DFT results

With r2SCAN+U, we obtain for Cs7Fe8Ge15O44(AsO4) (space group P1) a max. atomic moment of 3.82 Bohr magnetons, a saturation magnetization of 0.00 T and a lowest energy among non-FM spin configurations, referenced to FM of -4.4 meV per magnetic atom.
Experimentally, PbTiO3 (P4mm) has a volume of 12.66 Å³/atom (90 K, diffraction). With r2SCAN+rVV10, we obtain for tetragonal PbTiO3 (space group P4mm) a V/N of 12.6 Å³/atom.